NaCl-type NdN: calculated and measured properties

Density. Calculations give 7.67 g/cm³ with r2SCAN, 8.526 g/cm³ with PBEsol, 7.62 g/cm³ with PBE and 7.7 g/cm³ with r2SCAN+rVV10. In the lab it is 7.69 g/cm³, 7.73 g/cm³, 7.7 g/cm³ (X-ray density) and 7.691 g/cm³ (NaCl type).

Bulk modulus. Calculations give 147 GPa with r2SCAN and 138 GPa with PBE. In the lab it is 146 GPa (high-pressure powder X-ray diffraction).

Formation energy. Calculations give -1.343 eV/atom with BLYP, -1.482 eV/atom with LAK, -1.591 eV/atom with r2SCAN, -1.468 eV/atom with PBEsol, -1.412 eV/atom with MS2, -1.428 eV/atom with revTPSS, -1.553 eV/atom with optB86b-vdW, -1.319 eV/atom with PBE, -1.666 eV/atom with r2SCAN+rVV10, -1.465 eV/atom with PBE0, -1.433 eV/atom with HSE06, -1.615 eV/atom with LDA, -1.354 eV/atom with AM05 and -1.614 eV/atom with r2SCANh. In the lab it is -73 kcal/mol, or -1.58 eV/atom (formation enthalpy, NaCl type) and -327 kJ/mol, or -1.69 eV/atom (formation enthalpy, rock salt).